Calculated properties

HgB$_2$C$_8$N$_8$ in No. 164 by HSE06+D3 => lattice parameter a 7.831 angstrom, c 5.966 angstrom, calculated density 2.255 g/cc, average nearest-neighbour interatomic distance 1.259 angstrom, minimum first-shell coordination distance d$_{min}$ of C 1.149 angstrom, longest C–neighbour distance in the first coordination sphere 1.153 angstrom; vs measured: a = 7.817, c = 6.017 Å